Computed values

Within PBE, the (1 0 0) surface plane of SiGeO₄ [Cmmm] (slab thickness = 12.3 Å) is found to have a mean distance to the nearest neighbour of 1.791 Å, a distance between the film's outermost nuclei of 11.90 Å and a shortest distance between two atoms of 1.708 Å. The (11-20) surface plane of W₂CO [P3m1] (slab thickness = 7.3 Å) was studied in PBE (remark: doubtful: it includes the strain energy of another functional's geometry), where its surface energy equals 0.85 J/m². Within r2SCAN, an arsenic substitutional on sulfur (site 1 of 3) in SnGeS₃Se [P1] (1 in every 18 substituted) is found to have a substitution energy of 1.44 eV. The (11-20) surface plane of CdHgS₂ [R3m] (slab thickness = 4.2 Å) was studied in HSE06, where its electron affinity equals 3.86 eV. Sn₃Pb₅S₂Se₂Te₄ [P1] was studied in PBEsol, where its energy of mixing from Pb4SSeTe2 and Sn4SSeTe2 in the C2/m structure equals 4.509 meV/atom. Within r2SCAN, the (0 0 1) surface plane of beta-Na₃SbS₄ (slab thickness = 14.2 Å) is found to have a calculated smallest direct gap of 2.559 eV. Within HSE06@PBE, PbSnS2 [Amm2] is found to have a calculated band gap of 1.07 eV. Experiment gives PbSnS2 (Pnma) an optical gap of 1.05 eV. Within LDA, the (11-20) surface of ferroelectric LiTaO3 [R3c] (10.2 Å film) is found to have a mean distance to the nearest neighbour of 1.884 Å, a distance between the film's outermost nuclei of 9.479 Å and a shortest distance between two atoms of 1.785 Å. Within PBE, Sn substituting for Zn in PdZnAl4 [I422] (1 in 4) is found to have a substitution energy of 1.21 eV. Within r2SCAN, ZrO2 [P42/nmc] is found to have a volume of 11.3 Å³ per atom. As measured, it has a volume of 11.16 Å³/atom (diffraction). Within PBEsol, La substituting for Ba (site 1 of 3) in Ba3CdF8 [Pm] (1 in 6) (remark: doubtful) is found to have a substitution energy of -0.22 eV. Within PET-OMAD-S (machine-learned potential), Re2CrMoO12 [I4/mmm] is found to have an elastic Debye temperature of 657.1 K.